Compound  Space group  Case  expt.  Method  Calculated band-gap energy [eV]
orthorhombic germanium(II) selenide  Cmcm  on the lattice of GeTe  unstrained GeSe (Pnma): band gap = 1.2 eV (optical)  LDA  0.0
trigonal B₄NP₃  P3m1  -  -  HSE06  1.4
orthorhombic AlBIn₂P₄  Amm2  -  -  HSE06  1.0
rhombohedral AgAuCl₆SnSr  R3  -  -  HSE06  3.7
tetragonal AuBiOSe  P4/nmm  on the lattice of AgBiOSe  -  r2SCANh  0.7
tetragonal BrK₂NaO  P4/mmm  -  -  HSE06  2.5
monoclinic As₃PSi₂Zn₂  C2  -  -  r2SCAN50  3.8
monoclinic GeSi₇  Cm  on the lattice of SnSi7  -  HSE06  1.2
tetragonal La₄S₂SeSn  I-4m2  -  -  HSE06  0.0
zinc-blende MgSe  F-43m  +1.2% biaxial strain in the (001) plane  unstrained MgSe (zincblende, F-43m): band gap = 4.0 eV  HSE12  3.9
cubic Cd₄SeTe₃  P-43m  -  -  LDA  0.6
monoclinic HLaS₂  P2₁/m  -2% uniaxial strain along [100]  -  PBEsol  2.2
monoclinic Al₅As₂P₂Sb  C2  -  -  HSE12s+SOC  1.8
SrNiCuSi  P63mc  -  -  HSE06  0.0
monoclinic Ni₆Au₃Zn₂Cu intermetallic  C2/m  -  -  LDA  0.0
rhombohedral Sc₂SeTe₂  R-3m  -  -  HSE06  0.8